LDA predicts that AlAgS2 [Ama2, no. 40] has a formation energy from the elements of -0.75 eV/atom.
r²SCAN predicts that CaCd2SSe2 [Imm2] has a formation energy from the elements of -1.20 eV/atom.
HSE06+D3(BJ) predicts that AlSH [P1] (remark: doubtful: it includes the strain energy of another functional's geometry) has a formation energy from the elements of -0.67 eV/atom.
SevenNet-0 (machine-learned potential) predicts that RuAg3Cu4 [P2/m] has a formation energy from the elements of 0.27 eV/atom.
HSE06 gives K2Cu2STe [Amm2] a formation energy from the elements of -0.77 eV/atom.
SCAN+rVV10 gives AlCu2Pt [P4/mmm, no. 123] a formation energy from the elements of -0.61 eV/atom.
GGA-PBEsol predicts that SnCuCo2 [Fm-3m, no. 225] has a formation energy from the elements of 0.04 eV/atom.
vdW-DF3-opt1 predicts that AlAuHf2 [I4/mmm, no. 139] has a formation energy from the elements of -0.44 eV/atom.
MACE-MPA-0 (machine-learned potential) gives Rh6Zr7 [R-3m, no. 166] a formation energy from the elements of -0.68 eV/atom.
LDA predicts that SiS2 [Pa-3, no. 205] has a formation energy from the elements of -0.46 eV/atom. In the lab, SiS2 (Ibam) shows a formation enthalpy of -250 kJ/mol (298 K, thermochemical tables).
WC gives TiRuRhTl [F-43m] (remark: doubtful: it includes the strain energy of another functional's geometry) a formation energy from the elements of -0.27 eV/atom.
GGA-PBEsol predicts that AlCdMg6 [P4/mmm, no. 123] has a formation energy from the elements of -0.03 eV/atom.